{"formula": "copper gallium oxide (CuGaO2)", "sg": "No. 99", "xc": "LDA", "volume per atom [Å³/atom]": 11.6, "expt.": "CuGaO2 (R-3m): volume 11.32 Å³/atom (diffraction)"}
{"formula": "NaHgH3", "sg": "No. 221", "xc": "PET-MAD-S 1.6 (machine-learned potential)", "volume per atom [Å³/atom]": 12.4}
{"formula": "B2 nickel monoaluminide", "sg": "No. 221", "xc": "r2SCAN", "density of states within about 0.2 eV of the Fermi energy [states/eV per atom]": 0.400, "mean Fermi speed [10⁵ m/s]": 7.226}
{"formula": "IrCo2Pt", "sg": "C2/m", "xc": "PBEsol", "volume per atom [Å³/atom]": 12.8}
{"formula": "Ni2SSe", "sg": "No. 99", "xc": "HSE03", "calculated bandgap energy [eV]": 0.00}
{"formula": "AlB3N4", "sg": "No. 44", "case": "at 3 GPa", "xc": "r2SCAN+D3(BJ)", "volume per atom [Å³/atom]": 9.2}
{"formula": "Zn5S3SeTe", "sg": "No. 44", "case": "biaxially strained by -1% in the (001) plane", "xc": "PBEsol", "E(ε) − E(0) [meV atom⁻¹]": 1.281, "mean in-plane stress σ_∥ (positive = tensile) [GPa]": -0.864}
{"formula": "L12 TiZn3", "sg": "No. 221", "xc": "PBEsol", "remark": "without LO-TO splitting", "highest optical phonon frequency at Γ [cm^-1]": 265}
{"formula": "SnGeO4", "sg": "No. 14", "case": "biaxially strained by +0.5% in the (001) plane", "xc": "HSE06@PBE", "calculated E_g^dir [eV]": 2.789}
{"formula": "RhAl3", "sg": "No. 221", "case": "-2% uniaxial strain parallel to [111]", "xc": "rev-vdW-DF2", "volume per atom [Å³/atom]": 14.4}
{"formula": "Sn6SSe2Te3", "sg": "No. 5", "xc": "LAK", "remark": "doubtful: it includes the strain energy of another functional's geometry", "formation enthalpy [eV atom⁻¹]": -0.23}
{"formula": "RuCuAl4", "sg": "No. 65", "xc": "optB88-vdW", "density of states within about 0.2 eV of the Fermi energy [states/eV per atom]": 0.361}
{"formula": "Nb2WMoS6Se2", "case": "2D sheet", "xc": "LDA", "density of states within about 0.2 eV of the Fermi energy [states/eV per atom]": 0.515}
{"formula": "HfZrSe4", "sg": "No. 7", "xc": "PBE0@PBE", "calculated bandgap energy [eV]": 1.79}
{"formula": "NbSTe", "sg": "P-3m1", "xc": "PBE+D3(BJ)", "volume per atom [Å³/atom]": 21.8}
{"formula": "rock-salt indium nitride", "xc": "MACE-MPA-0 (machine-learned potential)", "arithmetic mean of the Voigt and Reuss shear moduli [GPa]": 94.09, "Young's modulus (Voigt–Reuss–Hill average) [GPa]": 238.5, "C11 [GPa]": 275.3, "C12 [GPa]": 118.7, "C44 [GPa]": 106.4, "VRH Poisson's ratio": 0.267}
{"formula": "MoNbTi2O8", "sg": "No. 12", "case": "biaxially strained by -2% in the (010) plane", "xc": "PBEsol", "volume per atom [Å³/atom]": 10.7}
{"formula": "GeSi2C2", "sg": "No. 160", "xc": "GFN1-xTB (tight binding)", "remark": "doubtful: it relaxed to a cell whose proportions differ from the given one's by over 8%", "softest optical mode frequency at q = 0 (negative if unstable) [cm^-1]": -37.02}
{"formula": "InGaO3", "sg": "No. 148", "case": "-0.8% uniaxial strain parallel to [0001]", "xc": "PBEsol", "unit-cell edge length a [Å]": 5.246, "length of lattice vector c [Å]": 13.96, "ρ [g cm⁻³]": 6.963, "⟨d_NN⟩ [Å]": 1.985, "minimum distance from Ga to its nearest neighbors [Å]": 1.957, "maximum first-shell Ga–neighbour separation r_max [Å]": 2.069}
{"formula": "WMo", "sg": "No. 65", "case": "biaxially strained by -2% in the (100) plane", "xc": "RPBE", "density of states within about 0.2 eV of the Fermi energy [states/eV per atom]": 0.534}
{"formula": "GaSb3N4", "sg": "No. 215", "xc": "AM05", "density of states within about 0.2 eV of the Fermi energy [states/eV per atom]": 0.459}
{"formula": "MgRuSn4", "sg": "No. 140", "case": "biaxially strained by -1.2% in the (001) plane", "xc": "PBE", "E(ε) − E(0) [meV atom⁻¹]": 3.038, "mean in-plane stress σ_∥ (positive = tensile) [GPa]": -1.911}
{"formula": "Cu2ClBr", "sg": "Amm2", "xc": "PBEsol", "ρ [g cm⁻³]": 5.891, "⟨d_NN⟩ [Å]": 2.507, "unit-cell edge length a [Å]": 3.457, "cell parameter along the b axis [Å]": 3.505, "length of lattice vector c [Å]": 11.28, "first-shell ⟨d⟩ at the Cu site [Å]": 2.603}
{"formula": "Ta3Hf2C5", "sg": "C2/m", "xc": "PBE", "mean bond length between the Hf site and its 6 nearest neighbours [Å]": 2.281}
{"formula": "TaSi3C4", "sg": "Pm", "case": "on the lattice of GeSi3C4", "xc": "PBE", "calculated bandgap energy [eV]": 0.00}
{"formula": "CuPt-ordered GaAlAs2", "sg": "No. 160", "xc": "r2SCAN", "longitudinal wave velocity of the polycrystalline aggregate [km s⁻¹]": 5.497, "shear sound speed (polycrystalline) [km s⁻¹]": 3.199, "θ_D from the mean sound velocity [K]": 372.5}
{"formula": "ScIn2GaO6", "sg": "No. 187", "case": "at 6 GPa", "xc": "PBE", "volume per atom [Å³/atom]": 12.2}
{"formula": "NiCu4", "sg": "No. 166", "case": "-2.4% uniaxial strain parallel to [0001]", "xc": "PBEsol", "volume per atom [Å³/atom]": 10.9}
{"formula": "GaAlSb2", "sg": "No. 160", "xc": "PBEsol", "C44 [GPa]": 25.92, "VRH Poisson's ratio": 0.254, "empirically predicted hardness H_V [GPa]": 4.416, "longitudinal wave velocity of the polycrystalline aggregate [km s⁻¹]": 4.325, "shear sound speed (polycrystalline) [km s⁻¹]": 2.484, "θ_D from the mean sound velocity [K]": 264.9, "expt.": "Al0.5Ga0.5Sb (alloy, F-43m): Knoop hardness 335 kgf/mm² (polycrystal)"}
{"formula": "lithium bismuthate (LiBiO3)", "sg": "No. 167", "xc": "PBEsol", "calculated E_g^dir [eV]": 0.677, "expt.": "LiBiO3 (Pccn): optical gap 1.8 eV (diffuse reflectance)"}
{"formula": "CdZnSe2", "sg": "No. 156", "case": "at 6 GPa", "xc": "PBE0@PBE", "calculated E_g^dir [eV]": 2.584, "expt.": "CdZnSe2 (alloy, F-43m) at ambient pressure: band gap 2.1 eV (experimental value quoted from Adachi's 2009 compilation)"}
{"formula": "NbVO5", "sg": "No. 62", "case": "+3.6% equibiaxial strain in (001), other strain components zero", "xc": "PBEsol", "calculated E_g^dir [eV]": 1.793}